Q: What does r2SCAN give for the (100) surface of PdNiSi2 (space group Pmn21) (5.1 Å film)?
A: The average DOS within approximately ±0.2 eV of the Fermi level is 0.363 states/eV per atom.

Q: What does PBE give for a Cd atom occupying a Ga lattice site in rhombohedral AlGaO3 (space group R3c, No. 161) (on 1 of 8 sublattice sites)?
A: The ΔE_sub is 4.2 eV.

Task: estimate the r2SCAN result for Ta2Nb2C3 (space group R3m) (remark: doubtful: it includes the strain energy of another functional's geometry).
Answer: ΔEf -0.7 eV/atom

In experiments on TiO2 (rutile, P42/mnm), the mean surface energy is 2.2 J/m² (calorimetry).
Q: What does LDA give for the (100) surface of rutile TiO2 (space group P42/mnm) (9.2 Å film)?
A: The E_surf is 1.2 J/m^2.

Task: estimate the PBEsol result for the (10-10) surface of PdSe (space group P63/mmc) (13.3 Å film).
Answer: E_surf 0.6 J/m^2

Task: estimate the LDA result for a S atom occupying a P lattice site in cubic Fe4LaP12 (space group Im-3, No. 204) (on 1 of 24 sublattice sites) (remark: doubtful: it includes the strain energy of another functional's geometry).
Answer: ΔE_sub -0.7 eV

As measured, AgCl (Fm-3m) has a = 5.55 Å (cubic) and a density of 5.6 g/cm³ (cerargyrite).
Task: estimate the PBE result for rocksalt silver chloride.
Answer: unit cell dimension a 5.605 Å, density ρ 5.405 g/cc, ⟨dNN⟩ 2.803 Å and average distance from Cl to its 6 nearest neighbors 2.803 Å

Q: What does r2SCAN give for tetragonal Br4Cl2Cs2PbSn (space group I4/mmm, No. 139) (remark: doubtful: the cell and its end members may not have kept one structure)?
A: The Cs2PbSnBr6–Cs2PbSnCl6 mixing energy (Fm-3m endmembers as reference) is 1.410 meV per atom.

Q: What does SevenNet-l3i5 (machine-learned potential) give for monoclinic Ge4Si2Ta3 (space group C2, No. 5)?
A: The ΔEf is -0.3 eV/atom.

Task: estimate the PBE result for a neutral Hf-on-Ti antisite in orthorhombic ordered PbHf0.5Ti0.5O3 (space group Pmm2, No. 25) (40-atom cell, μi = μi(pure element)) (remark: doubtful: it includes the strain energy of another functional's geometry).
Answer: formation energy -1.0 eV

Experiment gives AlBiO3 (perovskite, R3c) a density of 8.201 g/cm³ (from unit-cell volume).
Task: estimate the PBEsol result for rhombohedral AlBiO3 (space group R-3, No. 148).
Answer: unit cell dimension a 5.002 Å, lattice constant c 19.97 Å, density ρ 6.537 g/cc, ⟨dNN⟩ 1.939 Å and shortest nearest-neighbor distance 1.902 Å

Task: estimate the PBEsol result for LiAg2Cd (space group P4/mmm).
Answer: atomic volume 17 A^3/atom

Task: estimate the PET-OMat-S (machine-learned potential) result for the (1 0 1) face of tetragonal EuFe2As2 (europium iron arsenide) (space group I4/mmm, No. 139) (3.7 Å slab).
Answer: E_surf 0.9 J/m^2

In experiments on undoped SiO2 (amorphous, fused silica), the band gap is 9.0 eV (298 K).
Task: estimate the HSE06@PBE result for neutral interstitial F in α-cristobalite silica (supercell size: 24 atoms).
Answer: theoretical max. energy gap near EF 6.231 eV, theoretical energy of the lowest unoccupied state relative to the highest occupied state 1.252 eV, cell spin magnetic moment 1 μB and maximum site-projected spin moment 0.177 μB

Task: estimate the PBE result for neutral interstitial Ga in trigonal AlAsGa2P2 (space group P3m1, No. 156) (supercell size: 24 atoms).
Answer: theoretical max. energy gap near EF 0.530 eV and theoretical energy of the lowest unoccupied state relative to the highest occupied state 0.000 eV

Measurements on Te (P3121) find a band gap of 0.33 eV.
Q: What does HSE06@PBE give for trigonal Te (space group P3121)?
A: The theoretical electronic band gap is 0.6 eV.

Task: estimate the r2SCAN result for the neutral Si vacancy (next to 4 Sn) in orthorhombic ordered Si0.5Sn0.25Ge0.25 (space group Pmm2, No. 25) (24-atom cell, μi = μi(pure element)).
Answer: formation energy 1.7 eV

Task: estimate the r2SCAN result for the (110) surface of CoCu2 (space group I4/mmm) (6.9 Å film).
Answer: magnetic moment per atom 0.6 Bohr magnetons per atom

Experimentally, bulk As (amorphous) has a band gap of 1.18 eV (300 K).
Task: estimate the r²SCAN+D3(BJ) result for a sheet of gray As (space group R-3m) (3 layers).
Answer: theoretical electronic band gap 0.0 eV

Task: estimate the SevenNet-l3i5 (machine-learned potential) result for monoclinic ordered In0.25Al0.75As0.25P0.25Sb0.5 (space group Cm, No. 8).
Answer: ΔEf -0.3 eV/atom

Task: estimate the r2SCAN result for the neutral Y vacancy in cubic YAl2 (yttrium dialuminide) (space group Fd-3m, No. 227) (48-atom cell, Y-rich growth conditions).
Answer: formation energy 2.6 eV

Task: estimate the MACE-MPA-0 (machine-learned potential) result for Al substituting for Zn (next to 4 S) in Zn5S3Se2 (space group I-4m2) (1 in 25).
Answer: ΔE_sub -0.2 eV

Task: estimate the r2SCAN result for BaGa3Sn2 (space group P-3m1).
Answer: atomic volume 26 A^3/atom

Task: estimate the LDA result for the (1 0 0) face of orthorhombic ordered Sn0.5Ge0.5 (space group Pmm2, No. 25) (H-capped slab of thickness 15.3 Å).
Answer: work function 4.5 eV

Q: What does PBE give for the (0001) face of hexagonal LiMg2 (space group P6_3/mmc, No. 194) (22.7 Å slab)?
A: The theoretical electronic band gap is 0.0 eV.

Task: estimate the PBE result for the (100) surface of Al2PAs (space group P-4m2) (9.9 Å film).
Answer: ionisation energy 5.4 eV

Task: estimate the PBEsol result for the neutral S vacancy in cubic ordered HgSe0.25S0.75 (space group P-43m, No. 215) (supercell size: 32 atoms).
Answer: average outward displacement of the defect's nearest neighbors -0.077 Å and maximum host-atom displacement 0.782 Å

Q: What does r2SCAN give for tetragonal ordered AlAs0.5Sb0.5 (space group P-4m2, No. 115)?
A: The unit cell dimension a is 4.191 Å and the lattice constant c is 5.939 Å.

Q: What does r2SCAN give for orthorhombic LaNiPt4 (space group Cmmm, No. 65)?
A: The theoretical electronic band gap is 0.0 eV.

Q: What does AM05 give for the (11-20) surface of Cd2SSe (space group P3m1) (6.3 Å film)?
A: The E_surf is 0.3 J/m^2.

Task: estimate the PET-OMat-S (machine-learned potential) result for a neutral Au vacancy in Co3Au (space group Pm-3m) (32-atom cell, Co-rich).
Answer: formation energy 2.4 eV

Q: What does PET-OMat-S (machine-learned potential) give for orthorhombic As3BGa2 (space group Imm2, No. 44)?
A: The atomic volume is 20 A^3/atom.